Crystal & Symmetry & Case & Method & Remark & Result & expt. \\
\hline
trigonal InAlPSb & P3m1, no. 156 & - & DFT-PBE & - & average volume per atom 27.8 Å^3/atom & - \\
fcc calcium metal & Fm-3m, no. 225 & - & DFT (LDA) & - & average volume per atom 37.6 Å^3/atom & volume = 43.34 Å³/atom (diffraction) \\
IrCu3Al8 & C222 & Zn substituting for Al (next to 11 Al, 2 Cu and 2 Ir), 3.12% Zn & DFT-PBE & doubtful: differences from other cells or methods may come from unequal k-meshes, smearings or other settings & length of lattice vector b 8.611 Å; lattice parameter c 8.609 Å & - \\
SiGe & Fm-3m & - & DFT-PBE & - & incompressibility 83 GPa & - \\
(1 0 0) tetragonal SnGeO$_4$ surface & P-42$_1$m, no. 113 & 9.2 Å thick layer & DFT-PBE & doubtful: it includes the strain energy of another functional's geometry & specific surface energy 0.88 J/m² & - \\
cubic K$_2$TaSbO$_6$ & Fm-3m, no. 225 & $\mathrm{N_{O}}$ center, 1/24 substitution & DFT-PBEsol & - & M$_{tot}$ per cell 1 Bohr magnetons; maximum spin magnetic moment on a single atom 0.490 Bohr magnetons & - \\
YScSi2O7 & C2 & neutral O vacancy (site 2 of 4), 33-atom cell & DFT-PBE & - & greatest distance moved by any host atom 0.195 Å & - \\
monoclinic Cu$_4$Cd$_2$Sn$_2$Te$_7$S & Cm, no. 8 & - & PET-OMAD-S (machine-learned potential) & - & average volume per atom 28.3 Å^3/atom & - \\
TiO2 & Pnma & (010) surface, 5.7 Å film & DFT-PBE & - & mean distance to the closest neighbouring atom 1.822 Å; slab thickness between the outermost nuclei 5.027 Å; separation of the closest pair of atoms 1.815 Å & - \\
PbSnSTe & R3m & - & GLLB-SC & - & m$_h$* (harmonic average over directions) 0.150 m0 & - \\
orthorhombic In$_3$GaP$_4$ & Amm2, no. 38 & $\mathrm{Al_{Ga}}$ center, 1/4 substitution & DFT-r2SCAN & doubtful: it includes the strain energy of another functional's geometry & energy of substitution -0.51 eV & - \\
orthorhombic boron nitride (BN) & Fmm2, no. 42 & two-dimensional structure, 4-layer slab & HSE06@PBE & - & valence band maximum below the vacuum level 6.50 eV & - \\
hcp Co & P63/mmc & (0001) surface, 17.8 Å film & rSCAN & - & work function φ 5.10 eV & work function = 5.1 eV (hcp, (0001) face, 300 K, photoemission) \\
GeSi3O8 & P-4 & B substituting for Si (site 2 of 2), 1 in 6 & PET-OMat-S (machine-learned potential) & - & energy of substitution 3.97 eV & - \\
hexagonal NbWS$_4$ & P-6m2, no. 187 & $\mathrm{Sb_{W}}$ center, 1/4 substitution & GFN1-xTB (tight binding) & doubtful: it relaxed to a cell whose proportions differ from the given one's by over 8% & electronic density of states near the Fermi level (within about 0.4 eV) 0.660 states/eV per atom & - \\
tetragonal Li$_6$ZnO$_4$ & P4$_2$/nmc, no. 137 & $\mathrm{V_{O}}$ (q = 0) center, supercell size: 44 atoms, reference: pure elements & MACE-MPA-0 (machine-learned potential) & - & E$_f$ 5.50 eV & - \\
WVS₃Se & P3m1 & bromine replacing selenium, 1 of 4 replaced & DFT-r2SCAN & - & electronic density of states near the Fermi level (within about 0.4 eV) 0.294 states/eV per atom & - \\
monoclinic ZrTi$_2$SnS$_8$ & P2, no. 3 & two-dimensional structure, 1-layer-thick film & DFT (LDA) & doubtful: it includes the strain energy of another functional's geometry & formation energy from the elements -1.25 eV atom⁻¹ & - \\
3R-MoS2 & R3m & sheet, 2 layers & PBE+D3(BJ) & - & m$_h$* (harmonic average over directions) 0.981 m0 & - \\
YAlO3 & R-3c & - & SevenNet-l3i5+D3(BJ) (machine-learned potential) & - & formation energy from the elements -3.40 eV atom⁻¹ & YAlO3 (perovskite, Pnma): formation enthalpy = -1813.4 kJ/mol (298 K) \\
(11-20) rhombohedral B$_2$NP surface & R3m, no. 160 & 8.7 Å thick layer & DFT-PBE & - & computed electronic band gap 0.26 eV & - \\
tetragonal EuCo$_9$Si$_2$ & I4$_1$/amd, no. 141 & $\mathrm{Pt_{Co}}$ center (12-fold site), 1/18 substitution & DFT-PBEsol & - & lattice constant a 9.635 Å; lattice parameter c 6.223 Å; average nearest-neighbor distance at the 12-coordinate dopant site 2.620 Å; lattice volume change on a per-atom basis 1.863 % & - \\
tetragonal Al$_5$Sb$_4$Bi & I-4m2, no. 119 & $\mathrm{Te_{Bi}}$ center, 1/5 substitution & DFT-PBE & doubtful & energy of substitution -0.15 eV & - \\
monoclinic ZrTiN$_2$ & P2/m, no. 10 & $\mathrm{B_{N}}$ center (next to 2 Ti and 4 Zr), 1/16 substitution & DFT-PBEsol & - & electronic density of states near the Fermi level (within about 0.4 eV) 0.361 states/eV per atom & - \\
Rb$_3$K$_3$Au$_2$O$_2$ & P$\bar{4}$m2 & neutral K-on-Rb antisite defect (site 1 of 2), 30-atom cell & DFT (LDA) & - & computed gap between the highest occupied and lowest unoccupied levels 0.179 eV & - \\
tetragonal Pd$_5$TlAs & P4/mmm, no. 123 & $\mathrm{V_{Tl}}$ (q = 0) center, supercell size: 28 atoms, reference: pure elements & revTPSS & doubtful: it includes the strain energy of another functional's geometry & E$_f$ 3.21 eV & - \\
(1 0 0) tetragonal BaCuCoAs$_2$ surface & I-4m2, no. 119 & 4.1 Å thick layer & PW91 & - & work function φ 4.12 eV & - \\
monoclinic In$_5$GaAl$_4$As$_2$Sb$_8$ & C2, no. 5 & - & DFT-r2SCAN & - & average distance from Ga to its 4 nearest neighbors 2.594 Å; average distance from In to its 4 nearest neighbors 2.794 Å & - \\
tetragonal iridium dioxide (IrO$_2$) & P4$_2$/mnm, no. 136 & +0.75% biaxial strain in the (001) plane & r²SCAN+rVV10 & - & electronic density of states near the Fermi level (within about 0.4 eV) 0.474 states/eV per atom & - \\
chalcopyrite copper gallium selenide & - & $\mathrm{V_{Cu}}$ (q = 0) center, supercell size: 32 atoms, reference: pure elements & PET-MAD-S 1.6+D3(BJ) (machine-learned potential) & - & E$_f$ 0.18 eV & - \\
Hf3ZrTi2N6 & P-1 & Ru substituting for Ti, 1 in 4 & DFT-r2SCAN & - & electronic density of states near the Fermi level (within about 0.4 eV) 0.333 states/eV per atom & - \\
Fe3Al & Fm-3m & (110) surface, 6.0 Å film & MEAM (force field) & - & specific surface energy 2.10 J/m² & - \\